DFT results

formula, symmetry, system, functional, remark, result, measured
Hf2S3Se, P21/m, "sheet, 3 layers", rVV10, -, cleaving energy 0.4 J/m^2, -
Zn4Au3Ba2Ge, "P-4m2, no. 115", -, BEEF-vdW, -, DOS near EF (about ±0.4 eV) 0.466 states/eV per atom, -
GeSiC, "Cm, no. 8", "Va_Si[0] (next to 1 C), relative to the pure elements, supercell of 36 atoms", DFT (PBEsol), -, formation enthalpy 0.6 eV, -
LaRbS2, "R-3m, no. 166", "Va_Rb[0], 28-atom simulation cell", DFT-LDA, doubtful, total spin magnetic moment of the cell 0.499 μB; highest spin moment of any atom 0.032 μB, -
NbTi2CN2, "I4mm, no. 107", -, PBEsol+DMFT, -, largest long-lived d-shell local moment in the paramagnetic state 0.073 μB; largest unscreened (instantaneous) d-shell local moment 1.603 μB; quasiparticle mass renormalisation 1.121, -
Zn2Cd2Mg3O7, "Cm, no. 8", "Ag_Zn (site 1 of 2), 1 in every 6 substituted", hybrid DFT (HSE06), doubtful, theoretical largest energy gap near the Fermi level 1.164 eV, -
eta-Sn4Au, "Ccce, no. 68", "(010) surface plane, 5.9 Å thick film", PET-OMAD-S (machine-learned potential), -, γ_surf 0.4 J/m^2, -
Al3Rh2Nb, "P4/mmm, no. 123", "(110) surface plane, 6.2 Å thick film", hybrid DFT (HSE06), -, work function φ 4.4 eV, -
IrBaNaH6, "F-43m, no. 216", "Mn_Ir, 1 in every 4 substituted", DFT (r2SCAN), -, lattice parameter along the a axis 7.764 Å; average distance from the dopant site to its 6 nearest neighbors 1.649 Å; volumetric strain based on volume per atom -0.802 %, -
Zn3Ni2Pd, -, "thin (110)-oriented layer, approximately 8 Å thick, with Cu on the outermost Ni sites", hybrid DFT (HSE06), -, theoretical bandgap 0.0 eV, -
Ti2SiGe3, Pm, -, PET-OMat-S (machine-learned potential), -, Debye temperature derived from elastic moduli 429.4 K, -
D019 Ir3W, -, "Au_Ir, 1 in every 18 substituted", optB86b-vdW, doubtful: it includes the strain energy of another functional's geometry, energy of substitution 1.8 eV, -
RuWNbTa, "F-43m, no. 216", "(110) surface plane, 9.0 Å thick film", DFT (r2SCAN), -, DOS near EF (about ±0.2 eV) 0.713 states/eV per atom, -
NbHfCN, "P3m1, no. 156", "Mo_Hf (next to 6 N), 12.5% Mo substitution", DFT (PBEsol), -, DOS near EF (about ±0.4 eV) 0.347 states/eV per atom, -
TaNb9, P4/mmm, "(101) surface, 12.8 Å film", AM05, -, DOS near EF (about ±0.2 eV) 1.159 states/eV per atom, -
PtCoO4, "I41md, no. 109", "Fe_Co, 1 in every 4 substituted", HISS, -, DOS near EF (about ±0.4 eV) 0.051 states/eV per atom; spin polarization near EF -93.82 %; total spin magnetic moment of the cell 5 μB; highest spin moment of any atom 1.766 μB, -
RbBr2Cl, "Cm, no. 8", "(010) surface plane, 12.8 Å thick film", DFT-LDA, -, conduction band minimum below the vacuum level 4.6 eV, -
WLi4O5, "P-1, no. 2", -, HSEsol, -, theoretical largest energy gap near the Fermi level 5.031 eV; theoretical energy separation between the highest filled and lowest empty states 5.031 eV, "band gap 4.12 eV (powder, UV-Vis diffuse reflectance)"
ordered In0.5Ga0.5AlO3, "R3m, no. 160", "Mg_Ga, 1 in every 4 substituted", hybrid DFT (HSE06), -, energy of substitution 0.7 eV, -
Al3Cu2Rh, "P-3m1, no. 164", "(11-20) surface plane, 8.4 Å thick film", DFT (r2SCAN), -, average distance from each atom to its closest neighbor 2.521 Å; vertical distance between the film's topmost and bottommost nuclei 6.360 Å; minimum atomic pair distance r_min 2.468 Å, -
inverse Heusler CoMn2Sb, -, "Mn_Sb[0], 32-atom simulation cell", PBEsol+DMFT, -, largest long-lived d-shell local moment in the paramagnetic state 3.443 μB; largest unscreened (instantaneous) d-shell local moment 3.608 μB, -
ordered Si4Sn0.5Ge2.5C, "Fmm2, no. 42", -, PET-MAD-S 1.6 (machine-learned potential), -, compression modulus 93 GPa, -
MoPt5Cu4, P4/mmm, "(101) surface, 5.4 Å film", AM05, -, DOS near EF (about ±0.2 eV) 0.842 states/eV per atom, -
AlZn2Pt4La, "R-3m, no. 166", "(10-10) surface plane, 4.9 Å thick film", hybrid DFT (HSE06), -, theoretical bandgap 0.0 eV, -